First-principles data

compound	symmetry	experiment	theory	remark	result
C16H8Br2N2O2	P21/c	C16H8Br2N2O2 (P21/c): optical gap 1.7 eV (film, UV-vis absorption edge)	HISS	-	theoretical smallest valence-to-conduction band gap at the same k-point 1.891 eV; hole conductivity effective mass (directional harmonic mean) 5.420 m_e
Ca6CrO7S	F-43m, No. 216	-	GGA-PBEsol	without LO-TO splitting	maximum zone-center phonon frequency (no LO-TO splitting) 510 cm^-1